Simulation summary

PET-OMat-S (machine-learned potential) gives Ti$_{4}$Co$_{2}$AlGa$_{5}$ [I4mm] an atomic volume of 15 Å3/atom. sX-LDA predicts that Cd$_{3}$ZnSe$_{4}$ [I$\bar{4}$2m] has a calculated E$_{g}$ of 1.5 eV. MACE-MPA-0 (machine-learned potential) predicts that Ag$_{2}$SiTeO$_{6}$ [R3] has a formation enthalpy of -1.3 eV per atom. r²SCAN gives ZnHg2Cu3 [P-3m1] a D$_{calc}$ of 12.13 g/cm3, an average nearest-neighbor distance ⟨d$_{NN}$⟩ of 2.637 Å, a cell parameter a of 4.364 Å, a length of lattice vector c of 5.456 Å and a ⟨d$_{NN}$⟩ (Zn site, 14-fold coordination) of 2.851 Å. HSE06 gives Li2PbGeS4 [I-42m] (-2.4% uniaxial strain along [001]) a calculated smallest direct gap of 3.149 eV. HSE06 gives Al$_{6}$P$_{5}$As [P$\bar{4}$m2] a calculated E$_{g}$ of 2.1 eV. rVV10 predicts that Bi$_{3}$SbS$_{4}$Te$_{2}$ [Cm] has an atomic volume of 29 Å3/atom. PET-MAD-S 1.6 (machine-learned potential) predicts that Be$_{2}$CdSSe$_{2}$ [Cmc2$_{1}$] has an incompressibility of 71 GPa. BEEF-vdW gives CsScTe$_{2}$ [P6$_{3}$/mmc] a lowest optical phonon frequency at Γ (imaginary shown as negative) of 30.42 1/cm. r2SCAN+D3(BJ) predicts that CaMgGa2Al [I-4m2] (remark: doubtful: it includes the strain energy of another functional's geometry) has a formation enthalpy of -0.4 eV per atom. PBEsol predicts that Ba$_{4}$ZnBi$_{5}$ [C2/m] has a density of states within about 0.4 eV of the Fermi energy of 0.457 states/eV per atom, a shear modulus (VRH average) of 13.96 GPa, a Young's modulus E in the Hill approximation of 36.83 GPa, a highest phonon frequency at q = 0 for the cell used in the calculation of 153.1 1/cm, a Poisson's ratio (Hill) of 0.319 and an isotropic aggregate V$_{P}$ of 2.627 km/s. HSE06 gives Pb3MgPtTe5 [R3m] a density of states within about 0.2 eV of the Fermi energy of 0.305 states/eV per atom. r²SCAN gives MgHgS$_{2}$ [R$\bar{3}$m] ((0001)-plane biaxial strain: +1%) a cell parameter a of 3.982 Å, a length of lattice vector c of 21.45 Å, a D$_{calc}$ of 4.888 g/cm3, an average nearest-neighbor distance ⟨d$_{NN}$⟩ of 2.392 Å, a shortest Mg nearest-neighbour distance of 2.622 Å and a maximum distance from Mg to its first-shell neighbors of 2.622 Å. r2SCAN+rVV10+SOC predicts that CaTlInBr$_{2}$Cl$_{2}$ [Cm] has a directional harmonic mean hole mass ⟨1/m$_{h}$*⟩⁻¹ of 1.414 m_e and an energy relative to the composition-weighted average of CaTlInBr$_{4}$ and CaTlInCl$_{4}$ in their Cm forms of 3.417 meV/atom. HSE06 predicts that Al3TiRh4 [P4/mmm] (remark: without LO-TO splitting) has a highest optical phonon frequency at Γ of 385 1/cm. CAM-B3LYP gives stannite-type copper zinc germanium selenide (shear strain of +3.6% between the [001] and [100] directions) a calculated smallest direct gap of 3.355 eV, an elastic strain energy of 4.036 meV/atom and a shearing stress of 1.608 GPa. Measurements on unstrained Cu2ZnGeSe4 (I-4) find a band gap of 1.38 eV (powder, diffuse reflectance).